Calculated properties

- tetragonal ordered BeTe0.5S0.5 (I-42d, No. 122): r2SCAN ΔEf -0.77 eV per atom
- anti-rutile Ti2N: r2SCAN ΔEf -1.46 eV per atom [measured: formation enthalpy -397.4 kJ/mol (handbook value quoted as experimental)]
- trigonal Zr2N (P-31m, No. 162): r2SCAN ΔEf -1.32 eV per atom
- monoclinic Cu2NiGeO5 (C2/m, No. 12): r2SCAN+U ΔEf -1.25 eV per atom
- tetragonal Sc2CoGe2 (P4/mbm, No. 127): r2SCAN ΔEf -0.69 eV per atom
- monoclinic Ba2N2Br (C2/c, No. 15): r2SCAN ΔEf -1.33 eV per atom
- tetragonal GdNpTe4 (P4mm, No. 99): r2SCAN ΔEf -1.31 eV per atom
- tetragonal Nb5Se4 (I4/m, No. 87): r2SCAN ΔEf -0.80 eV per atom
- wurtz-kesterite Ag2ZnSiS4: r2SCAN+rVV10 ΔEf -0.60 eV per atom
- monoclinic MgB2O4 (C2/c, No. 15): r2SCAN+rVV10 ΔEf -2.78 eV per atom
- monoclinic ScMo2O6 (P21, No. 4): r2SCAN+U ΔEf -2.53 eV per atom
- trigonal InGaTe (P3m1, No. 156): r2SCAN ΔEf -0.19 eV per atom